First-principles data

BiNbSe4 (P-4m2) by DFT (LDA) => computed E_g 0.0 eV
SnSc2Te4, sheet by DFT (r2SCAN) => ionization energy 5.3 eV
rhombohedral Li3Al2 (R-3m, #166), +3.6% (11-20) biaxial strain, out-of-plane dimension fixed by DFT-PBE => D(E) averaged from about 0.2 eV below to about 0.2 eV above E_F 0.203 states/eV per atom, elastic strain energy 11.85 meV per atom, average of the two in-plane principal stresses (tension taken as positive) 3.159 GPa
Bi2S3 (R-3m) by DFT-PBEsol => cell volume per atom 23 Å^3/atom [observed: Bi2S3 (Pnma): volume = 25.11 Å³/atom (diffraction)]
orthorhombic Li3AgAuCl5 (Imm2, #44) by PBE+D3(BJ) => frequency of the lowest Γ-point optical mode (negative values denote imaginary frequencies) -30.58 cm⁻¹
LiSbTe2 (R-3m) by DFT-PBE => ΔE_f -0.4 eV atom⁻¹
Y2ScAlN4 (R3m) by PET-OMat-S+D3(BJ) (machine-learned potential) => incompressibility 184 GPa
rhombohedral Ni3Fe (R-3m, #166), +1% uniaxial deformation along [11-20] by DFT-PBEsol => D(E) averaged from about 0.2 eV below to about 0.2 eV above E_F 1.220 states/eV per atom, average Fermi velocity 2.664 10⁵ m/s, spin polarization near E_F -65.03 %, largest local spin magnetic moment μ_spin 2.387 Bohr magnetons, elastic strain energy 0.793 meV per atom, tension-positive uniaxial stress 2.385 GPa [observed: unstrained Ni3Fe (Pm-3m): ordered moment = 2.75 μB (for Fe, neutron diffraction)]
trigonal barium zincate (P3121, #152), biaxial ε_∥ = +0.75%, (0001) plane by CHGNet 0.3.0 (machine-learned potential) => cell volume per atom 18 Å^3/atom [observed: unstrained BaZnO2 (P3121): volume = 17.00 Å³/atom (diffraction)]
cubic Sr2PbSnO6 (Fm-3m, #225) by DFT-PBE => cell volume per atom 15 Å^3/atom
CdSc2S4 (Ama2) by DFT (LDA) => ΔE_f -1.5 eV atom⁻¹
trigonal ordered Ta0.5Nb0.5P (P-3m1, #164) by r2SCAN+rVV10 => D(E) averaged from about 0.2 eV below to about 0.2 eV above E_F 0.474 states/eV per atom